Simulation summary

- scheelite-type sodium periodate (I4_1/a): HSEsol a 5.301 Å, c-axis length 11.655 Å; vs measured: a = 5.331, c = 11.954 Å (tetragonal)
- chalcopyrite CuInSe2 (I-42d): revTPSS a 5.797 Å, c-axis length 11.677 Å; vs measured: a = 5.785, c = 11.57 Å (chalcopyrite, 298 K)
- R-phase bismuth ferrite: revPBE a 5.664 Å, c-axis length 14.275 Å; vs measured: a = 5.571, c = 13.868 Å (rhombohedrally distorted perovskite, single crystal, 300 K, hexagonal setting, single-crystal X-ray diffraction)
- thiospinel CuV2S4: RPBE a 9.990 Å; vs measured: a = 9.824 Å (spinel)
- beta-beryllium iodide: vdW-DF3-opt2 a 11.934 Å, c-axis length 21.581 Å; vs measured: a = 12.19, c = 21.325 Å (diffraction)
- C15 ZrCr2 (Fd-3m): PBE+D3 a 7.062 Å; vs measured: a = 7.207 Å (C15 Cu2Mg type, high-temperature phase)
- Tl2Hg3Se4 (C2/c): r²SCAN+D3 a 12.062 Å, unit-cell edge length b 6.965 Å, c-axis length 13.364 Å, crystallographic angle β 116.10 degrees
- full-Heusler Ni2TiIn: HSE06+D3 a 5.965 Å; vs measured: a = 6.099 Å (Cu2MnAl type)
- delafossite cuprous chromite: optB86b-vdW a 2.931 Å, c-axis length 17.351 Å; vs measured: a = 2.973, c = 17.1 Å (diffraction)
- tetragonal CsPb2Br5: BLYP a 8.919 Å, c-axis length 16.772 Å; vs measured: a = 8.476, c = 15.197 Å (powder XRD)
- Li2Pt3B (P4_332): vdW-DF3-opt2 a 6.798 Å; vs measured: a = 6.755 Å (diffraction)
- rocksalt potassium iodide: GGA-PBEsol a 7.007 Å; vs measured: a = 7.066 Å (cubic)
- monoclinic sodium hexafluoroaluminate: revTPSS a 5.444 Å, unit-cell edge length b 5.651 Å, c-axis length 9.531 Å, crystallographic angle β 124.73 degrees; vs measured: a = 5.414 Å (monoclinic alpha phase, 295 K, P21/n setting, diffraction, on the paper's own axes)
- cubic aluminum antimonide: revPBE+D3 a 6.118 Å; vs measured: a = 6.135 Å (zinc blende)
- Ba4Ga4SnSe12 (P-421c): r²SCAN+rVV10 a 13.663 Å, c-axis length 6.487 Å; vs measured: a = 13.607, c = 6.51 Å (tetragonal)
- TbMnO3 (terbium manganite) (Pnma): B3LYP a 5.967 Å, unit-cell edge length b 7.378 Å, c-axis length 5.342 Å; vs measured: a = 5.838 Å (295 K, neutron diffraction, on the paper's own axes)
- SrFe2As2 (Sr-122) (I4/mmm): optB88-vdW a 3.928 Å, c-axis length 12.151 Å; vs measured: a = 3.92, c = 12.4 Å (tetragonal, 300 K)
- MgO (Fm-3m): r²SCAN a 4.204 Å; vs measured: a = 4.2 Å (periclase, fully sintered)
- Pd2Al (Pnma): r²SCAN-L a 5.475 Å, unit-cell edge length b 4.083 Å, c-axis length 7.840 Å
- CaZnOS (P63mc): r²SCAN+D3 a 3.733 Å, c-axis length 11.254 Å; vs measured: a = 3.757 Å (hexagonal)
- LiAl(PO4)(OH) (P-1): HSE06+D3 a 4.984 Å, unit-cell edge length b 5.155 Å, c-axis length 6.979 Å, α 106.59 degrees, crystallographic angle β 109.27 degrees, interaxial angle gamma 97.88 degrees; vs measured: a = 5.18, b = 7.15, c = 5.04 Å (triclinic montebrasite, structure determination from earlier work, on the paper's own axes)
- Cr3C2 (chrome carbide) (Pnma): vdW-DF3-opt2 a 5.452 Å, unit-cell edge length b 2.778 Å, c-axis length 11.398 Å; vs measured: a = 5.533, b = 2.829, c = 11.472 Å (diffraction, on the paper's own axes)
- Eu3In2P4 (Pnnm): PBE+D3 a 6.400 Å, unit-cell edge length b 15.789 Å, c-axis length 4.262 Å; vs measured: a = 6.699, b = 16.097, c = 4.271 Å (90 K, diffraction, on the paper's own axes)
- InBr (Cmcm): HSE a 4.578 Å, unit-cell edge length b 12.613 Å, c-axis length 4.676 Å; vs measured: a = 4.46, b = 12.39, c = 4.73 Å (diffraction, on the paper's own axes)